Simulation summary

WCrGe2Si2 [Amm2], Ga substituting for Si (next to 3 Cr, 5 Ge and 2 W), 1 in 12 | PBE | density of states within about 0.4 eV of the Fermi level 0.273 states/eV per atom
ordered In$_{0.5}$Ga$_{0.5}$Se [P4/mmm, #123] | LDA | density of states within about 0.4 eV of the Fermi level 0.394 states/eV per atom
CrSiTe3 [R-3], sheet, 1 layer | PET-OMat-S+D3(BJ) (machine-learned potential) | formation energy -0.09 eV per atom
BiTaSe4, sheet | RPBE | work function 5.32 eV
Ga$_{3}$Te$_{2}$Se [C2/m, #12], atomically thin sheet, 2-layer | LDA | electron affinity 3.90 eV
Ba$_{2}$TiSnO$_{6}$ [Amm2, #38], neutral barium vacancy, simulation box of 30 atoms | HSE06 | calculated widest gap near the Fermi level 3.056 eV | calculated gap between filled and empty levels 0.000 eV | largest spin moment on one atom 0.228 μB
ordered NaCl$_{0.6}$I$_{0.4}$(100) surface [C2/m, #12], d$_{slab}$ = 12.3 Å | PW91 | electron affinity 2.75 eV
rutile germanium oxide(100) surface, d$_{slab}$ = 8.8 Å | PBE | calculated band gap 2.05 eV; vs measured: bulk GeO2 (rutile, P42/mnm): band gap 4.68 eV
In$_{2}$AlN$_{3}$ [P3m1, #156], neutral indium on the aluminum site (site 1 of 2), simulation box of 36 atoms | PBE | mean outward shift of the defect site's first shell of neighbours 0.221 Å | largest shift of a host atom 0.226 Å
ordered Si$_{0.5}$Ge$_{0.125}$Sn$_{0.375}$ [R3m, #160] | MACE-MPA-0 (machine-learned potential) | bulk modulus 69 GPa
tetragonal tin(II) oxide, neutral native tin interstitial, oxygen-rich, 32 atoms/cell | PBEsol (remark: doubtful: it includes the strain energy of another functional's geometry) | formation energy 6.45 eV
IrNiGeSi [Pmm2] | r2SCAN | density of states within about 0.2 eV of the Fermi level 0.280 states/eV per atom | mean Fermi velocity 5.707 10⁵ m/s
Bi2SSeTe [No. 160], free-standing 2D crystal, layer count 2 | r²SCAN+D3(BJ)+SOC | calculated band gap 0.16 eV
B2 NiMn | MACE-MPA-0 (machine-learned potential) | volume 12.6 Å³ per atom; vs measured: volume 13.23 Å³/atom (diffraction)
ordered Al$_{0.625}$In$_{0.375}$P$_{0.5}$As$_{0.25}$Sb$_{0.25}$ [Cm, #8] | PET-OMAD-S (machine-learned potential) | longitudinal speed of sound in a polycrystal 4.981 km/s | transverse speed of sound in a polycrystal 2.701 km/s | elastic Debye temperature 307.4 K
wurtzite mercury(II) selenide(11$\bar{2}$0) surface, d$_{slab}$ = 10.9 Å | PBE | electron affinity 4.74 eV
D023 titanium trialuminide(100) surface, d$_{slab}$ = 5.8 Å | r2SCAN | work function 4.49 eV
Nb$_{3}$Co$_{8}$(100) surface [C2/m, #12], d$_{slab}$ = 4.0 Å | PBE | mean distance to the nearest neighbour 2.407 Å | distance between the film's outermost nuclei 3.155 Å | shortest distance between two atoms 2.364 Å
lautite (CuAsS) | PET-OMAD-S (machine-learned potential) | volume 18.9 Å³ per atom; vs measured: volume 19.37 Å³/atom (diffraction)
Hg$_{2}$AsI [R3m, #160] | LDA | formation energy -0.16 eV per atom
CuAu-type In$_{0.5}$Ga$_{0.5}$P | AM05 | calculated band gap 1.00 eV; vs measured: In0.5Ga0.5P (alloy): band gap 1.99 eV (13 K, direct)
In$_{2}$BAs$_{3}$(11$\bar{2}$0) surface [P3m1, #156], d$_{slab}$ = 8.1 Å | PBE | ionization energy 4.74 eV
ordered Hf$_{0.8}$Zr$_{0.2}$N [R$\bar{3}$m, #166] | PBEsol | lattice constant a 3.184 Å | lattice constant c 39.02 Å
PtS$_{2}$ (platinum disulphide) [P$\bar{3}$m1, #164], atomically thin sheet, 4-layer | SCAN | electron effective mass 0.38 electron masses
TiNiGe2 [Pmn21], (100) surface, 3.9 Å film | LDA | density of states within about 0.2 eV of the Fermi level 0.651 states/eV per atom
InPb$_{4}$Te$_{5}$(110) surface [I4/mmm, #139], d$_{slab}$ = 12.8 Å | PBEsol | mean distance to the nearest neighbour 3.039 Å | distance between the film's outermost nuclei 9.782 Å | shortest distance between two atoms 2.953 Å
ordered Hf$_{0.5}$Zr$_{0.5}$O$_{2}$ [I4$_{1}$/a, #88] | PBEsol | volume 11.0 Å³ per atom
marcasite-type copper diselenide(100) surface, d$_{slab}$ = 5.0 Å | PBEsol | density of states within about 0.2 eV of the Fermi level 0.579 states/eV per atom
LiGaS2, (11-20) film, about 8 Å thick (on the ordered crystal's own axes), with O for the outermost S | PBEsol | ionization energy 5.77 eV
GeSi2C2Sn [I-4m2], neutral Ge-on-Si antisite, 30-atom cell | r2SCAN | density of states within about 0.4 eV of the Fermi level 0.103 states/eV per atom
In$_{3}$Se$_{2}$S, atomically thin sheet | r2SCAN | calculated band gap 2.25 eV
ordered Sn$_{0.5}$Ge$_{0.5}$BrI [P2/m, #10], atomically thin sheet, 3-layer | rVV10 | ionization energy 6.04 eV